Benchmark for PbC4O4 (I41/amd)

Lattice constant c. Calculations give 10.36 Å with HSE06. Measurements give 10.325 Å (SrADC type, tetragonal, 300 K, X-ray diffraction).

Lattice constant a. Calculations give 7.406 Å with HSE06. Experiment gives 7.284 Å (SrADC type, tetragonal, 300 K, X-ray diffraction).